ZrTl₂SeS₂ (P2₁/m) / r2SCAN+rVV10 shifted to the HSE06 gap / refractive index at long wavelengths 3.04 / electronic permittivity 9.24 / refractive index at 589 nm 3.50 / birefringence at long wavelengths 0.096 / birefringence at 589 nm 0.288 / onset of direct absorption at 1 per μm 1.68 eV
Fe₂La₂SrO₇ (I4/mmm) / r2SCAN+U shifted to the HSE06 gap / refractive index at long wavelengths 2.15 / electronic permittivity 4.61 / refractive index at 589 nm 2.22 / birefringence at long wavelengths 0.023 / birefringence at 589 nm 0.021 / Abbe number 22
Li₂GeTeO₆ (R3) / r2SCAN shifted to the HSE06 gap / refractive index at long wavelengths 1.81 / electronic permittivity 3.28 / refractive index at 589 nm 1.83 / birefringence at long wavelengths 0.066 / birefringence at 589 nm 0.070 / Abbe number 50
Ag₂NaGeF₈ (P2/m) / r2SCAN+rVV10 shifted to the HSE06 gap / refractive index at long wavelengths 1.92 / electronic permittivity 3.69 / refractive index at 589 nm 1.27 / birefringence at long wavelengths 0.985 / birefringence at 589 nm 0.956 / onset of direct absorption at 1 per μm 1.28 eV
Zn₂VO₇P (Cm) / r2SCAN shifted to the HSE06 gap / refractive index at long wavelengths 1.97 / electronic permittivity 3.90 / refractive index at 589 nm 2.03 / birefringence at long wavelengths 0.082 / birefringence at 589 nm 0.090 / Abbe number 22
PuY₃Rb₄O₈ (R3̄m) / r2SCAN shifted to the HSE06 gap / refractive index at long wavelengths 1.88 / electronic permittivity 3.53 / refractive index at 589 nm 1.97 / birefringence at long wavelengths 0.086 / birefringence at 589 nm 0.108 / onset of direct absorption at 1 per μm 2.31 eV
C6H4BrClO (P21/c) / r2SCAN+rVV10 shifted to the HSE06 gap / refractive index at long wavelengths 1.81 / electronic permittivity 3.29 / refractive index at 589 nm 1.86 / birefringence at long wavelengths 0.339 / birefringence at 589 nm 0.377 / Abbe number 23
CrAg₂KCl₆ (R3) / r2SCAN+U+rVV10 shifted to the HSE06 gap / refractive index at long wavelengths 1.89 / electronic permittivity 3.58 / refractive index at 589 nm 1.96 / birefringence at long wavelengths 0.015 / birefringence at 589 nm 0.016 / Abbe number 16
CdCu₂SiSe₃S (Cm) / r2SCAN shifted to the HSE06 gap / refractive index at long wavelengths 2.68 / electronic permittivity 7.18 / refractive index at 589 nm 2.94 / birefringence at long wavelengths 0.068 / birefringence at 589 nm 0.113 / onset of direct absorption at 1 per μm 1.73 eV
NpSrLi₂Br₈ (P1̄) / r2SCAN+rVV10 shifted to the HSE06 gap / refractive index at long wavelengths 1.82 / electronic permittivity 3.30 / refractive index at 589 nm 1.87 / birefringence at long wavelengths 0.056 / birefringence at 589 nm 0.071 / Abbe number 19
yttrium selenite (P1̄) / r2SCAN shifted to the HSE06 gap / refractive index at long wavelengths 1.83 / electronic permittivity 3.36 / refractive index at 589 nm 1.86 / birefringence at long wavelengths 0.128 / birefringence at 589 nm 0.137 / Abbe number 40
ErNaCs₂F₆ (Fm3̄m) / r2SCAN shifted to the HSE06 gap (remark: 4f levels left out) / refractive index at long wavelengths 1.50 / electronic permittivity 2.25 / refractive index at 589 nm 1.51 / Abbe number 90 / onset of direct absorption at 1 per μm 9.33 eV / calculated onset above band gap 0.03 eV
FeSm₂N₃ (Immm) / r2SCAN shifted to the HSE06 gap / refractive index at long wavelengths 3.47 / electronic permittivity 12.0 / refractive index at 589 nm 4.48 / birefringence at long wavelengths 0.295 / birefringence at 589 nm 2.747 / onset of direct absorption at 1 per μm 1.27 eV
CrAgSrSe₃ (P2₁/m) / r2SCAN shifted to the HSE06 gap / refractive index at long wavelengths 2.98 / electronic permittivity 8.89 / refractive index at 589 nm 3.58 / birefringence at long wavelengths 0.161 / birefringence at 589 nm 0.425 / onset of direct absorption at 1 per μm 1.41 eV
Np₃K₂RbS₈ (Cm) / r2SCAN+rVV10 shifted to the HSE06 gap / refractive index at long wavelengths 2.37 / electronic permittivity 5.62 / refractive index at 589 nm 2.17 / birefringence at long wavelengths 0.454 / birefringence at 589 nm 0.359 / onset of direct absorption at 1 per μm 1.44 eV
TbBr₂Cl (C2/m) / r2SCAN+rVV10 shifted to the HSE06 gap / refractive index at long wavelengths 1.82 / electronic permittivity 3.31 / refractive index at 589 nm 1.86 / birefringence at long wavelengths 0.051 / birefringence at 589 nm 0.058 / Abbe number 30
C₈H₈BrClO (P2₁/c) / r2SCAN+rVV10 shifted to the HSE06 gap / refractive index at long wavelengths 1.75 / electronic permittivity 3.07 / refractive index at 589 nm 1.79 / birefringence at long wavelengths 0.251 / birefringence at 589 nm 0.277 / Abbe number 28
AlAgSeS (I2₁2₁2₁) / r2SCAN shifted to the HSE06 gap / refractive index at long wavelengths 2.35 / electronic permittivity 5.52 / refractive index at 589 nm 2.47 / birefringence at long wavelengths 0.060 / birefringence at 589 nm 0.062 / onset of direct absorption at 1 per μm 2.87 eV
In₂TlRbBr₄ (P2/m) / r2SCAN+rVV10 shifted to the HSE06 gap / refractive index at long wavelengths 2.13 / electronic permittivity 4.52 / refractive index at 589 nm 2.28 / birefringence at long wavelengths 0.004 / birefringence at 589 nm 0.006 / onset of direct absorption at 1 per μm 2.57 eV
LaIClF (R3m) / r2SCAN shifted to the HSE06 gap + spin-orbit coupling / refractive index at long wavelengths 1.95 / electronic permittivity 3.79 / refractive index at 589 nm 2.00 / birefringence at long wavelengths 0.001 / birefringence at 589 nm 0.000 / Abbe number 24
HgClO₄H (Pbcm) / r2SCAN+rVV10 shifted to the HSE06 gap / refractive index at long wavelengths 1.79 / electronic permittivity 3.21 / refractive index at 589 nm 1.82 / birefringence at long wavelengths 0.162 / birefringence at 589 nm 0.171 / Abbe number 39
K₂S₂O₅ (P2₁/m) / r2SCAN shifted to the HSE06 gap / refractive index at long wavelengths 1.63 / electronic permittivity 2.66 / refractive index at 589 nm 1.66 / birefringence at long wavelengths 0.143 / birefringence at 589 nm 0.176 / Abbe number 32
TlRbCs₂F₄ (P2/m) / r2SCAN shifted to the HSE06 gap / refractive index at long wavelengths 1.62 / electronic permittivity 2.63 / refractive index at 589 nm 1.64 / birefringence at long wavelengths 0.005 / birefringence at 589 nm 0.006 / Abbe number 41
BiAgTlCl₆ (C2) / r2SCAN+rVV10 shifted to the HSE06 gap / refractive index at long wavelengths 2.71 / electronic permittivity 7.34 / refractive index at 589 nm 1.65 / birefringence at long wavelengths 1.112 / birefringence at 589 nm 0.559 / onset of direct absorption at 1 per μm 0.88 eV
La₂OSeCl₂ (Pmc2₁) / r2SCAN shifted to the HSE06 gap / refractive index at long wavelengths 2.19 / electronic permittivity 4.80 / refractive index at 589 nm 2.28 / birefringence at long wavelengths 0.113 / birefringence at 589 nm 0.139 / Abbe number 18
RbCuMn2Cl8 (P-3) / r2SCAN+U+rVV10 shifted to the HSE06 gap / refractive index at long wavelengths 2.75 / electronic permittivity 7.59 / refractive index at 589 nm 1.52 / birefringence at long wavelengths 0.269 / birefringence at 589 nm 0.058 / onset of direct absorption at 1 per μm 0.93 eV
PdGeTe₃ (C2/m) / r2SCAN+rVV10 shifted to the HSE06 gap / refractive index at long wavelengths 3.71 / electronic permittivity 13.8 / refractive index at 589 nm 4.38 / birefringence at long wavelengths 0.392 / birefringence at 589 nm 1.959 / onset of direct absorption at 1 per μm 1.07 eV
LiHgPS4 (I-4) / r2SCAN shifted to the HSE06 gap / refractive index at long wavelengths 2.25 / electronic permittivity 5.05 / refractive index at 589 nm 2.36 / birefringence at long wavelengths 0.058 / birefringence at 589 nm 0.047 / Abbe number 14
Ca7MnN6 (Pbcn) / r2SCAN shifted to the HSE06 gap / refractive index at long wavelengths 2.61 / electronic permittivity 6.79 / refractive index at 589 nm 2.50 / birefringence at long wavelengths 0.154 / birefringence at 589 nm 0.169 / onset of direct absorption at 1 per μm 1.38 eV
Ca2Bi2O5 (P-1) / r2SCAN shifted to the HSE06 gap / refractive index at long wavelengths 2.11 / electronic permittivity 4.45 / refractive index at 589 nm 2.19 / birefringence at long wavelengths 0.074 / birefringence at 589 nm 0.089 / Abbe number 19
CsRb2I3 (P-3m1) / r2SCAN shifted to the HSE06 gap + spin-orbit coupling / refractive index at long wavelengths 1.70 / electronic permittivity 2.89 / refractive index at 589 nm 1.74 / birefringence at long wavelengths 0.002 / birefringence at 589 nm 0.002 / Abbe number 26
arsenic triiodide (P3̄1m) / r2SCAN+rVV10 shifted to the HSE06 gap / refractive index at long wavelengths 2.97 / electronic permittivity 8.82 / refractive index at 589 nm 3.54 / birefringence at long wavelengths 0.181 / birefringence at 589 nm 0.379 / onset of direct absorption at 1 per μm 2.58 eV [measured: AsI3 (R-3): refractive index = 2.59 (at 589 nm, greatest principal value), electronic permittivity = 4.8 (in the basal plane)]